First-principles data

In experiments on undoped LaN2OTa (perovskite), the optical gap is 2.0 eV (powder, 298 K, diffuse reflectance onset). Within HSE12s, P incorporated on the N sublattice (6-fold site) in LaN2OTa [Pmc21] (1/16 substitution) is found to have a theoretical widest DOS gap near the Fermi level EF of 1.799 eV and a theoretical energy of the lowest unoccupied state relative to the highest occupied state of 1.799 eV. In experiments on undoped InO6Sr2Ta (P21/c), the band gap is 3.84 eV (powder, diffuse reflectance). Within GW (G0W0@r2SCAN), Se incorporated on the O sublattice (3-fold site) in InO6Sr2Ta [C2/m] (1/24 substitution) is found to have a theoretical widest DOS gap near the Fermi level EF of 4.979 eV and a theoretical energy of the lowest unoccupied state relative to the highest occupied state of 4.979 eV. Within HISS, Se incorporated on the Te sublattice in Cd2Mg2S3Te [P3m1] (1/4 substitution) is found to have a theoretical widest DOS gap near the Fermi level EF of 1.657 eV and a theoretical energy of the lowest unoccupied state relative to the highest occupied state of 1.657 eV. Within HSE06 hybrid DFT, Br substituting for Te (site 7 of 8) in MgCd6HgTe8 [Pm] (1 in 16) is found to have a theoretical widest DOS gap near the Fermi level EF of 1.106 eV and a theoretical energy of the lowest unoccupied state relative to the highest occupied state of 0.000 eV.